Calculations on Nb2Mn in I4/mcm with MACE-MPA-0 (machine-learned potential) yield an enthalpy of formation of -0.01 eV/atom.
With rev-vdW-DF2, we obtain for Cs2PbZn2Se3S in Cm a calculated smallest direct gap of 1.599 eV.
With HSE06 hybrid DFT, we obtain for InGa2SbAs2 in Imm2 an enthalpy of formation of -0.32 eV/atom.
With DFT (PBEsol), we obtain for AlSbO3 in R3m a cell volume per atom of 11.2 Å^3/atom.
With PBEsol+SOC, we obtain for Ir2PdGa in P4/mmm a D(E) averaged from about 0.2 eV below to about 0.2 eV above E_F of 0.749 states/eV per atom.
When unstrained ZnS (4-layer polytype, P63mc) is measured, the volume is 19.81 Å³/atom (diffraction). With PET-MAD-S 1.6+D3(BJ) (machine-learned potential), we obtain for 4H-ZnS in P6_3mc (under uniaxial strain of -0.5% in the [0001] direction) a cell volume per atom of 19.2 Å^3/atom.
Calculations on Li2GaBS4 in I-4 with r2SCAN meta-GGA yield a cell volume per atom of 17.4 Å^3/atom.
With r2SCAN meta-GGA, we obtain for LaScO2Te in I4mm a calculated energy band gap of 1.23 eV.